In the lab, Pd3Nb (I4/mmm) shows a volume of 15.01 Å³/atom (diffraction). We ran r2SCAN on alpha-Pd3Nb and found that its cell volume per atom is 15.3 A^3/atom.